Computed values

Within HSE06@PBE, zinc-blende InP (#216) (biaxially strained by +1.5% in the (001) plane) is found to have a computed minimum direct energy gap of 1.146 eV. Experiment gives unstrained InP (F-43m) a band gap of 1.35 eV (300 K). KTaO3 (Pm-3m) was studied in RPBE, where its computed minimum direct energy gap equals 2.837 eV. When it is measured, the smallest direct gap is 4.15 eV (295 K, spectroscopic ellipsometry). ScAlP₂ (#156) was studied in hybrid DFT (HSE06), where its computed minimum direct energy gap equals 2.698 eV. Within GLLB-SC, CaAlSiH (P3m1) (-3% biaxial strain in the (0001) plane) is found to have a computed minimum direct energy gap of 2.073 eV. beta-cristobalite SiO₂ (#122) (uniaxial strain ε = -1% along [001]) was studied in PBE0@PBE, where its computed minimum direct energy gap equals 8.417 eV. In experiments on unstrained SiO2 (P42/mnm), the optical gap is 8.75 eV (single crystal, 290 K, optical absorption threshold). Within DFT-PBE, AgCl (#186) is found to have a computed minimum direct energy gap of 1.283 eV. In experiments on AgCl (Fm-3m), the smallest direct gap is 5.15 eV (single crystal, direct transition at zone centre). Within HSE06@PBE, wurtzite BP is found to have a computed minimum direct energy gap of 3.596 eV. Experiment gives BP (F-43m) a smallest direct gap of 4.25 eV (film, photo- and electroreflectance). Within DFT-PBEsol, KSnP (#186) (in the KSnAs lattice) is found to have a computed minimum direct energy gap of 0.586 eV.